trigonal RbAu$_{4}$Te$_{2}$ (#164) by r2SCAN+rVV10 → magnetic moment per atom 0.00 Bohr magnetons per atom
hexagonal PbThCl$_{3}$F$_{3}$ (#174) by HSE → magnetic moment per atom 0.00 Bohr magnetons per atom
tetragonal LaCo$_{2}$Ni$_{2}$B$_{4}$ (#77) by GGA-PBE → formation energy per atom -0.40 eV/atom
orthorhombic iron sesquioxide (#62) by r2SCAN+U → formation energy per atom -1.66 eV/atom; vs measured: Fe2O3 (trigonal, R-3c): formation enthalpy = -822.2 kJ/mol, or -1.704 eV/atom (293 K)
BaCr2O3I (P21/m) by r2SCAN+rVV10 → formation energy per atom -2.21 eV/atom
rhombohedral Ba$_{3}$Er$_{4}$O$_{9}$ (#146) by PBEsol, harmonic → PBEsol frequency of the lowest zone-center optical mode (imaginary given as negative) 35 cm⁻¹, PBEsol maximum zone-center phonon frequency without the nonanalytic term 667 cm⁻¹, PBEsol-calculated frequency of the lowest-lying cell-doubling phonon (negative for an unstable mode) 22 cm⁻¹, largest imaginary phonon frequency from PBEsol (shown as negative, 0 if none) 0 cm⁻¹, PBEsol highest phonon frequency ω$_{max}$ 667 cm⁻¹, average phonon frequency (PBEsol) 253 cm⁻¹
orthorhombic Cs$_{3}$FeO$_{4}$ (#62) by r2SCAN+U → formation energy per atom -1.50 eV/atom
trigonal Ca$_{2}$MnO$_{3}$ (#164) by r2SCAN+U → atomic volume 12.8 A^3/atom
rhombohedral RaCrF$_{6}$ (#166) by r2SCAN+rVV10 → F$_{2}$ release energy 4.87 eV per molecule, first-stage gravimetric F$_{2}$ release capacity 4.8 %
tetragonal ZnMn$_{2}$Se$_{4}$ (#82) by r²SCAN → formation energy per atom -0.63 eV/atom
trigonal cobalt dichloride (#164) by HSE → computed electronic band gap 4.17 eV; vs measured: CoCl2 (R-3m): optical gap = 3.35 eV (single crystal, charge-transfer absorption edge)
kesterite Na$_{2}$ZnSnS$_{4}$, compare: mixture by GGA-PBEsol → band gap calculated with the PBEsol functional 1.95 eV; vs measured: band gap = 3.1 eV (tetragonal)
SrEuAs2 (P63/mmc) by r²SCAN → magnetic moment per atom 0.00 Bohr magnetons per atom
EuRh5InAs2 (P4/mmm) by r²SCAN → shear modulus 69 GPa, Young's modulus E 177 GPa
tetragonal Ca$_{2}$Mn$_{5}$Ge$_{3}$ (#139) by r²SCAN → mass density 5.26 g/cm³, E$_{hull}$ (compound itself excluded from the hull) 71 meV per atom, cohesive energy 3.57 eV/atom, density of states at the Fermi energy 0.38 per eV per atom
CuCd2AlTe4 (I-4) by r²SCAN → mass density 5.52 g/cm³, E$_{hull}$ (compound itself excluded from the hull) 4 meV per atom, cohesive energy 2.83 eV/atom